Simulation summary

Q: What does DFT (PBEsol) give for CaZnW2O8 [P2] (remark: doubtful)?
A: The hole effective mass mh* harmonically averaged over directions is 2.558 m_0.

Q: What does PET-OMat-S (machine-learned potential) give for IrCoNi2Si8 [R3m] (under 6 GPa)?
A: The atomic volume is 13.3 Å^3/atom.

Q: What does Stillinger-Weber (force field) give for CdZnHg2Te4 [P-42m] (uniaxial [001] strain of +3%) (remark: without LO-TO splitting)?
A: The top zone-centre optical mode is 247 cm⁻¹.

Q: What does rev-vdW-DF2 give for ScB3N4 [Pm]?
A: The atomic volume is 8.2 Å^3/atom.

Task: estimate the DFT (PBE) result for manganese gallium nitride [Pm-3m] (FM ordering).
Answer: electronic density of states near the Fermi level (within about 0.4 eV) 0.784 states/eV per atom, spin polarization around the Fermi energy -17.66 % and max. atomic spin moment ms 1.032 μB
In experiments on Mn3GaN (cubic, Pm-3m), the ordered moment is 2.34 μB (for Mn, 4.2 K).

Task: estimate the DFT (PBEsol) result for ordered Si0.5Ge0.25Sn0.25 [P-4m2] (uniaxial [001] strain of -1%) (remark: without LO-TO splitting).
Answer: top zone-centre optical mode 377 cm⁻¹

Q: What does DFT (r2SCAN) give for Li4Ni3O3F4 [I4/mmm]?
A: The magnetic moment is 0.00 μB per atom.

Q: What does PBEsol+D3(BJ) give for NaAgS [Pnma] (under 8 GPa)?
A: The calculated band gap is 0.44 eV.

Q: What does PBE+U give for Sr5V2Cr3O14 [P1]?
A: The max. atomic spin moment ms is 2.860 μB.

Task: estimate the DFT (PBEsol) result for Bi2RuAlO6 [P4/mmm].
Answer: electronic density of states near the Fermi level (within about 0.2 eV) 0.359 states/eV per atom

Task: estimate the PET-OMat-S (machine-learned potential) result for Hf3Mo2Ga3 [P63/mcm].
Answer: atomic volume 17.7 Å^3/atom

Q: What does DFT (PBE) give for Pd [Fm-3m]?
A: The elastic tensor component C44 is 63.05 GPa, the ν_VRH is 0.382, the polycrystalline longitudinal sound velocity is 4.423 km/s, the S-wave velocity of the polycrystalline material is 1.934 km/s and the ΘD (elastic) is 261.7 K.
Experiment gives it a C44 of 71.7 GPa (at room temperature, on a single crystal), a Poisson's ratio of 0.39 (polycrystal, 295 K), a longitudinal speed of sound of 4540 m/s (fcc, 293 K), a transverse speed of sound of 1900 m/s, or 1.9 km/s (fcc) and a Debye temperature of 278.3 K (polycrystal, calorimetric, Heat capacity at 1.4-4.2 K).